Simulation summary

rubidium aluminate (space group Pna2_1, No. 33)
functional: PBE
ε(0): 9.2

MgZn2O3 (space group P3m1, No. 156), Cu-for-Mg substitution (Cu(Mg)) (site 2 of 2), 1 of 6 replaced
functional: PBE+D3
total spin moment per cell: 1 Bohr magnetons
highest spin moment of any atom: 0.745 Bohr magnetons

(010) CoPt2Al2 surface (space group Imm2, No. 44), thickness t = 7.4 Å
functional: PBE
DOS within ~0.2 eV of E_F: 0.690 states/eV per atom

(001) GaAl2 surface (space group Immm, No. 71), thickness t = 8.7 Å
functional: PBE
specific surface energy: 0.91 J/m2

Cd3Zn2S3Se2 (space group Cm, No. 8), neutral vacant Cd site (Va(Cd)) (site 1 of 3), supercell size: 30 atoms
functional: r2SCAN
remark: doubtful: the moment doesn't fit the electron count, so bands are partly filled on this k-mesh
total spin moment per cell: 0.793 Bohr magnetons
highest spin moment of any atom: 0.120 Bohr magnetons

Y2CO (space group R-3m)
functional: PBE
DOS within ~0.4 eV of E_F: 0.139 states/eV per atom

CdCl2-type cobalt chloride (space group R-3m, No. 166), sheet, 3-layer stack
functional: HSE06
remark: doubtful: the differences between the cells may be largely numerical noise or rounding
computed bandgap energy: 3.97 eV
measured: CoCl2 (R-3m): band gap = 3.9 eV (film, 1 layer, scanning tunnelling spectroscopy at low temperature)

PtNiGeSi (space group P21/m)
functional: PBE
DOS within ~0.2 eV of E_F: 0.322 states/eV per atom

(100) CaNiZnP2 surface (space group I-4m2, No. 119), thickness t = 7.7 Å
functional: PBE
work function φ: 3.57 eV

AlGaHfMoO8 (space group Cm, No. 8)
functional: PBEsol
atomic volume: 12.2 Å^3/atom

(100) CoGa3 surface (space group P4_2/mnm, No. 136), thickness t = 6.3 Å
functional: PET-OMat-S (machine-learned potential)
specific surface energy: 1.37 J/m2

(11-20) Sn2PbSeTe2 surface (space group P3m1, No. 156), thickness t = 4.4 Å
functional: PBE
remark: doubtful: it includes the strain energy of another functional's geometry
specific surface energy: 0.21 J/m2

HfSSe (space group P3m1, No. 156)
functional: r2SCAN
reciprocal of the direction-averaged inverse hole effective mass: 0.317 m₀

NbNiAl2 (space group I-4m2, No. 119)
functional: PBEsol
DOS within ~0.2 eV of E_F: 0.854 states/eV per atom
mean carrier speed at the Fermi energy: 2.904 10⁵ m/s

HfSn3O8 (space group Pmmm, No. 47), neutral vacant O site (Va(O)) (site 4 of 4), 24-atom simulation cell, with respect to the elemental phases
functional: PBE
E_f: 3.96 eV

MnP-type nickel monosilicide (space group Pnma, No. 62)
functional: revPBE
DOS within ~0.2 eV of E_F: 0.259 states/eV per atom